First-principles data

PBEsol gives a freestanding sheet of Zr$_4$S$_4$TeSe$_3$ (remark: doubtful) an ionization energy of 5.5 eV. r2SCAN+rVV10 gives a sheet of HfZr2SnS8 (space group Cm) (2 layers) an ionization energy of 6.8 eV. HSEsol gives the (010) surface of CaF2 (space group Pnma) (7.1 Å film) an ionization energy of 9.5 eV. In the lab, CaF2 (Fm-3m) shows an ionisation energy of 11.96 eV (printed as work function, Fermi energy plus half the gap). HSE03 predicts that ZrOSe (001) (space group P2$_1$3, cubic) (5.8-Å-thick slab) has an ionization energy of 5.7 eV. HSE06 gives the (100) surface of ZrSe2 (space group P21/c) (19.2 Å film) an ionization energy of 6.0 eV. As measured, ZrSe2 (P-3m1) has an ionisation energy of 6.12 eV (single crystal, (001) face, photoemission). LDA gives InGaN$_2$ (11$\bar{2}$0) (space group P3m1, trigonal) (8.4-Å-thick slab) an ionization energy of 5.8 eV. PBEsol gives the (11-20) surface of 15R-ZnS (space group R3m) (7.7 Å film) an ionization energy of 6.2 eV. When ZnS (phase not stated) is measured, the ionisation energy is 7.5 eV. PBE+D3(BJ) gives a freestanding sheet of In$_3$Ga$_3$Se$_4$Te$_2$ (space group Cm, monoclinic) (2L) (remark: doubtful) an ionization energy of 5.3 eV. HSE06@PBE predicts that a sheet of 2H-CdI2 (space group P-3m1) (1 layer) has an ionization energy of 6.9 eV. HSE06 gives Te substituting for S in a sheet of B6C3SeS2 (1 in 6) (remark: doubtful) an ionization energy of 4.9 eV. r²SCAN predicts that copper indium oxide (11$\bar{2}$0) (space group R3m, rhombohedral) (7.0-Å-thick slab) has an ionization energy of 4.7 eV. LDA gives a freestanding sheet of scandium(III) chloride (space group R$\bar{3}$, rhombohedral) (1L nanosheet) an ionization energy of 8.3 eV.